{"formula": "NbAu8Al2", "sg": "C2/m", "xc": "r²SCAN", "calculated band gap [eV]": 0.0}
{"formula": "AgFe2S3", "sg": "P21/c", "xc": "HSE06", "calculated band gap [eV]": 2.2}
{"formula": "BNdPt₃", "sg": "P4mm", "xc": "r²SCAN", "remark": "4f levels left out", "calculated band gap [eV]": 0.0}
{"formula": "Mn₃N₄", "sg": "Pnma", "xc": "HSE06", "calculated band gap [eV]": 0.0}
{"formula": "GaHgI", "sg": "P3m1", "xc": "r2SCAN+rVV10", "calculated band gap [eV]": 0.0}
{"formula": "CdClSe", "sg": "P2/m", "xc": "HSE06", "calculated band gap [eV]": 2.3}
{"formula": "C₁₀H₇Br₅O₂", "sg": "Cc", "xc": "HSE06", "calculated band gap [eV]": 4.2}
{"formula": "Ca2GeTe3", "sg": "Immm", "xc": "r2SCAN+rVV10", "calculated band gap [eV]": 1.3}
{"formula": "TaNb5", "sg": "Cmmm", "xc": "r²SCAN", "calculated band gap [eV]": 0.0}
{"formula": "La₂OS₂", "sg": "Pnma", "xc": "HSE06", "calculated band gap [eV]": 3.1}
{"formula": "CuSnTe2", "sg": "P2/m", "xc": "HSE06", "calculated band gap [eV]": 0.0}
{"formula": "Ba₂HfTe₄", "sg": "P2₁/m", "xc": "HSE06", "calculated band gap [eV]": 2.1}
{"formula": "Bi₂Se₃ (bismuth(III) selenide)", "sg": "C2/m", "xc": "r2SCAN+rVV10", "calculated band gap [eV]": 1.1, "measured": "Bi2Se3 (tetradymite type, R-3m): band gap 0.28 eV"}
{"formula": "Ge₂KO₆Y", "sg": "C2/c", "xc": "r²SCAN", "calculated band gap [eV]": 4.3}
{"formula": "BrClFrH", "sg": "Pm", "xc": "r2SCAN+rVV10", "calculated band gap [eV]": 4.9}
{"formula": "BiClO₃Ti", "sg": "C2/m", "xc": "HSE06", "calculated band gap [eV]": 3.8}
{"formula": "AsSbSe₂Te", "sg": "R3m", "xc": "HSE06", "calculated band gap [eV]": 0.5}
{"formula": "ClCs₂I₅Th", "sg": "I4mm", "xc": "r2SCAN+rVV10", "calculated band gap [eV]": 3.4}
{"formula": "AuLa₅Zn₂", "sg": "I4/mcm", "xc": "r²SCAN", "calculated band gap [eV]": 0.0}
{"formula": "Mg2Pd3Cu", "sg": "P4/mmm", "xc": "r²SCAN", "calculated band gap [eV]": 0.0}
{"formula": "AsCa₃Sb", "sg": "Pmmn", "xc": "HSE06", "calculated band gap [eV]": 1.2}
{"formula": "CuWO₄ (copper(II) tungstate)", "sg": "P1̄", "xc": "HSE06", "calculated band gap [eV]": 3.9, "measured": "CuWO4 (triclinic, wolframite-related, P-1): band gap 2.3 eV (300 K, optical absorption)"}
{"formula": "Cd2SnSiAs4", "sg": "I-42m", "xc": "HSE06", "calculated band gap [eV]": 0.1}
{"formula": "N₈Na₄OsU₃", "sg": "R3̄m", "xc": "HSE06", "calculated band gap [eV]": 0.8}